Simulation summary

Q: What does HSE06 + SOC give for AgInSe2 (#166)?
A: The electron band mass is 0.28 m_0.

Q: What does DFT (r2SCAN) give for MgO4S (#62)?
A: The S quadrupolar coupling constant CQ (absolute value) is 1.57 MHz and the S NQR frequency ν_NQR (highest line) is 0.806 MHz.
In the lab, MgO4S (Cmcm) shows a quadrupole coupling of 2.14 MHz (for S, for ³³S, by solid-state NMR).

Q: What does DFT (r2SCAN) give for BiFMoO4 (#12)?
A: The C44 is 9.6 GPa, the C55 is 28.6 GPa, the C66 is 0.6 GPa, the C15 is 16.2 GPa, the C25 is -0.7 GPa and the C35 is 9.5 GPa.

Task: estimate the DFT (r2SCAN) result for Ni5Pt5Rh2 (#12).
Answer: N(EF) with SOC 0.97 per eV per atom and E_coh (SOC) 5.00 eV atom⁻¹

Task: estimate the DFT (r2SCAN) result for C2Hf3Se2Ti (#156).
Answer: product of resistivity and electron mean free path along the least favourable axis 65.0 ×10⁻¹⁶ Ω m²

Task: estimate the DFT (r2SCAN) result for AlBa2Ga4In3 (#115).
Answer: unscreened plasma energy of the conduction electrons 3.93 eV, minimum unscreened plasma energy over polarizations 2.41 eV, position of the lowest plasmon resonance 11.40 eV, plasmonic quality factor −ε1/ε2 at 633 nm 0.00, total solar absorptance of an opaque surface 38 % and T_lum (film thickness 10 nm) 16 %

Task: estimate the r2SCAN+rVV10 result for Ti3Sn5S12 (Pm).
Answer: average Bader charge of Ti 1.87 e, average Bader charge of Sn 1.23 e and average Bader charge of S -0.98 e

Q: What does DFT (r2SCAN) give for AsBTa2 (#194)?
A: The interband contribution to ε2 at 3 eV is 14 and the interband contribution to ε2 at 5 eV is 15.

Q: What does r2SCAN shifted to the HSE06 gap give for AlB5Li2O10 (#14)?
A: The photon energy hν at the 1 per micron onset of direct absorption is 8.21 eV, the theoretical offset of the absorption onset above the band gap is 0.74 eV, the photon energy hν at the 10 per micron onset of direct absorption is 8.91 eV, the direct absorption coefficient at 589 nm is 0.00 per μm and the η_max of an ideal 0.5 μm thick solar cell (direct transitions only) is 0.0 %.

Q: What does DFT (r2SCAN) give for Ge3Ir4Sr2Zr (#115)?
A: The ⟨ε2^inter⟩ (800–2500 nm) is 23.

Task: estimate the r2SCAN shifted to the HSE06 gap result for Li3LuP2 (#164).
Answer: RI (long-wavelength limit) 3.10, high-frequency dielectric constant 9.62, n at 589 nm 4.01, long-wavelength birefringence 0.007, optical anisotropy Δn (589 nm) 0.319 and photon energy hν at the 1 per micron onset of direct absorption 2.01 eV

Task: estimate the DFT (r2SCAN) result for Na2Zn3(SeO3)4 (C2/c).
Answer: Na-site Vzz -0.48 ×10²¹ V/m², quadrupole asymmetry parameter for sodium 0.91, Na quadrupolar coupling constant CQ (absolute value) 1.20 MHz and Na NQR frequency ν_NQR (highest line) 0.678 MHz